Crystal	Space group	Theory	Volume per atom [Å^3/atom]	measured
K2PtAs2	Cmcm	DFT-PBE	31	-
NbCaN₂	R3̄m	DFT-r2SCAN	12	-
Mn₃CAs	I4/mcm	DFT-r2SCAN	12	-
CoLa₂Ge₃	P6/mmm	DFT-PBE	22	-
LuNaP₂S₆	P1̄	DFT-r2SCAN	22	volume = 21.83 Å³/atom (298 K, diffraction)
SmPtGe	Imm2	DFT-PBE	21	-
CaHfO2(OH)2	Fdd2	r2SCAN+rVV10	10	-
Tl₅Se₂I	I4/mcm	r2SCAN+rVV10	32	-
Y2ZnSb4	I-4m2	DFT-r2SCAN	27	-
BAs	P63mc	DFT-r2SCAN	14	BAs (F-43m): volume = 13.63 Å³/atom (diffraction)
NaFe2O4	P21/m	DFT-r2SCAN	12	-
YbCs₂Cl₄	I4/mmm	DFT-r2SCAN	36	-